wurtzite MnTe (#186); DFT (PBEsol) (remark: not the ground state); calculated band gap: 0.00 eV; vs experiment: MnTe (P63mc): band gap 2.5 eV (film, 100 nm, Tauc plot from transmittance and reflectance)